Computed values

PET-MAD-S 1.6 (machine-learned potential) run on hexagonal Cu1 W1 (space group P6₃/mmc) finished: atomic volume = 15 A^3/atom
vdW-DF-C09 run on monoclinic Cd1 P4 Zn1 (space group Pc) finished: atomic volume = 21 A^3/atom
r2SCAN+D3(BJ) run on InGaB2N4 (space group I-42m) finished: atomic volume = 9 A^3/atom
LDA run on cubic Hg1 Mg2 Sn1 (space group Fm3̄m) finished: atomic volume = 21 A^3/atom
BEEF-vdW run on rhombohedral Se2 Zr1 (space group R3̄m), +0.75% (0001) biaxial strain finished: atomic volume = 29 A^3/atom
HSE06 run on monoclinic Ga2 O4 Sr1 (space group P2₁) finished: atomic volume = 15 A^3/atom; vs experiment: Ga2 O4 Sr1 (P21/c): volume 14.42 Å³/atom (diffraction)
AM05 run on orthorhombic Al3 P1 Sb2 (space group Imm2) finished: atomic volume = 26 A^3/atom
r²SCAN run on LiMg2Hf3Ir6 (space group Immm) finished: atomic volume = 16 A^3/atom
SevenNet-0 (machine-learned potential) run on tetragonal Au2 B1 Ni1 Sc1 (space group P4/mmm) finished: atomic volume = 16 A^3/atom
PET-MAD-S 1.6 (machine-learned potential) run on monoclinic As5 In6 Sb1 (space group Cm) finished: atomic volume = 30 A^3/atom
GGA-PBEsol run on 2H-SiC (space group P63mc), +1.2% uniaxial strain along [1-100] finished: atomic volume = 10 A^3/atom; vs experiment: unstrained SiC (P63mc): volume 10.34 Å³/atom (diffraction)
PET-MAD-S 1.6 (machine-learned potential) run on rhombohedral Cd1 Pb2 Sn1 Te4 (space group R3m) finished: atomic volume = 33 A^3/atom